Within CHGNet 0.3.0 (machine-learned potential), GaAl2N3 (space group I4/mmm, No. 139) (-0.75% biaxial strain in the (100) plane) is found to have an atomic volume of 8.9 Å³ per atom.
NbTa2VC4 (space group P4/mmm, No. 123) was studied in DFT (PBEsol), where its stiffness matrix element C33 equals 706.6 GPa, its stiffness matrix element C44 equals 178.1 GPa, its VRH Poisson's ratio equals 0.231, its polycrystalline longitudinal sound velocity equals 7.519 km s⁻¹, its transverse acoustic velocity v_T in polycrystalline form equals 4.446 km s⁻¹ and its Debye temperature from elastic constants equals 669.2 K.
Ni3CdN (space group Pm-3m) was studied in DFT (PBEsol), where its a-axis lattice constant equals 3.797 Å, its density ρ equals 9.176 g/cm3, its mean nearest-neighbour distance equals 2.056 Å, its shortest N–neighbor distance in the first coordination shell equals 1.899 Å and its longest N bond length in the first coordination shell equals 1.899 Å. Experimentally, Ni3CdN (Pm-3m) has a = 3.848 Å (diffraction).
Within DFT (r2SCAN), AlB2-type ScB2 (space group P6/mmm) (at 3 GPa) is found to have a DOS near E_F (about ±0.2 eV) of 0.278 states/eV per atom, a ⟨v_F⟩ of 6.351 10⁵ m/s, an isotropically averaged Drude plasma energy of 5.634 eV, an unscreened plasma energy in the basal plane of 5.765 eV, an intraband plasma energy for polarisation parallel to the c axis of 5.363 eV and a directionally averaged resistivity–mean free path product of 10.43 10⁻¹⁶ Ω m².
MgZnO2 (space group P4/mmm) (+1.5% shear strain between [001] and [100]) was studied in PBE+D3(BJ), where its total energy per atom referenced to zero strain equals 0.679 meV atom⁻¹ and its stress in shear equals 1.584 GPa.
ScAg2 (space group I4/mmm, No. 139) was studied in DFT (r2SCAN), where its atomic volume equals 18.5 Å³ per atom.
Within DFT (r2SCAN), zinc-blende ZnS (space group F-43m) (+1% uniaxial strain along [110]) is found to have a hole eff. mass (directional harmonic avg.) of 0.399 m_0, a total energy per atom referenced to zero strain of 0.520 meV atom⁻¹ and a uniaxial tensile stress (negative in compression) of 0.926 GPa. Experimentally, unstrained ZnS (zincblende, F-43m) has a hole mass of 0.59 m_e (300 K).
B2 YCu was studied in DFT (PBEsol), where its ΔH_f equals -0.22 eV/atom. Measurements on YCu (Pm-3m) find a formation enthalpy of -39 kJ/mol.
TiRh3 (space group Pm-3m, No. 221) (on the lattice of HfRh3) was studied in DFT (LDA), where its DOS near E_F (about ±0.2 eV) equals 1.009 states/eV per atom and its ⟨v_F⟩ equals 3.787 10⁵ m/s.
cubic BAs (space group F-43m, No. 216) (at 3 GPa) was studied in DFT (PBEsol) (remark: without LO-TO splitting), where its highest phonon wavenumber at q = 0 (without LO–TO splitting) equals 707 cm⁻¹. In the lab, BAs (zinc blende, F-43m) at ambient pressure shows a highest zone-centre phonon of 697.7 cm⁻¹ (single crystal, Raman spectroscopy).
BeCdSeTe (space group Pmm2, No. 25) was studied in DFT (PBE), where its atomic volume equals 25.8 Å³ per atom.
Within DFT (LDA), NiSi3P4 (space group I-42m, No. 121) (-4.5% biaxial strain in the (001) plane, other dimensions held) is found to have a total energy per atom referenced to zero strain of 63.53 meV atom⁻¹ and a mean biaxial stress (tension positive) of -14.85 GPa.
Within DFT (PBEsol), SrPbMo2O8 (space group I-4, No. 82) is found to have an atomic volume of 14.6 Å³ per atom.
ordered TaGe0.5Si1.5 (space group P4mm, No. 99) was studied in DFT (PBE), where its ΔH_f equals -0.33 eV/atom.
TaGa3 (space group I4/mmm) was studied in PET-OMAD-S (machine-learned potential), where its K_0 equals 132 GPa.
Within DFT (r2SCAN), α-Pt2Si (+3% biaxial strain in the (001) plane) is found to have a basal-plane ρλ of 8.010 10⁻¹⁶ Ω m², a (ρλ)_c of 16.54 10⁻¹⁶ Ω m², a total energy per atom referenced to zero strain of 12.69 meV atom⁻¹ and a mean biaxial stress (tension positive) of -0.423 GPa.
beta-BeO was studied in DFT (PBEsol), where its K_0 equals 206 GPa. In experiments on BeO (P63mc), the bulk modulus is 220 GPa.
Within DFT (PBEsol), AlB2-type TiB2 (remark: without LO-TO splitting) is found to have a highest phonon wavenumber at q = 0 (without LO–TO splitting) of 901 cm⁻¹.
YAu2Sn (space group Fm-3m) was studied in optB88-vdW, where its atomic volume equals 22.1 Å³ per atom.
AlZrC2 (space group R-3m) was studied in SevenNet-0 (machine-learned potential), where its K_0 equals 188 GPa.
IrCu2 (space group I4/mmm, No. 139) was studied in PET-OMat-S (machine-learned potential), where its isotropic shear modulus μ (Hill approximation) equals 67.71 GPa, its aggregate Young's modulus Y (VRH) equals 182.2 GPa, its stiffness matrix element C11 equals 287.9 GPa, its stiffness matrix element C12 equals 151.2 GPa, its stiffness matrix element C13 equals 174.9 GPa and its stiffness matrix element C33 equals 210.0 GPa.
CoPtNiAl3 (space group P4mm) was studied in DFT (PBEsol) (remark: without LO-TO splitting), where its highest phonon wavenumber at q = 0 (without LO–TO splitting) equals 367 cm⁻¹.
Within DFT (PBEsol), CdHg2S3 (space group I-4m2, No. 119) is found to have a density ρ of 6.675 g/cm3, a mean nearest-neighbour distance of 2.538 Å, an a-axis lattice constant of 4.156 Å, a length of lattice vector c of 17.57 Å and an avg. NN distance at the Hg site (4 neighbors) of 2.549 Å.
In2AlPAs2 (space group I-4m2, No. 119) was studied in DFT (r2SCAN), where its a-axis lattice constant equals 4.164 Å, its length of lattice vector c equals 17.69 Å, its density ρ equals 4.737 g/cm3 and its mean nearest-neighbour distance equals 2.516 Å.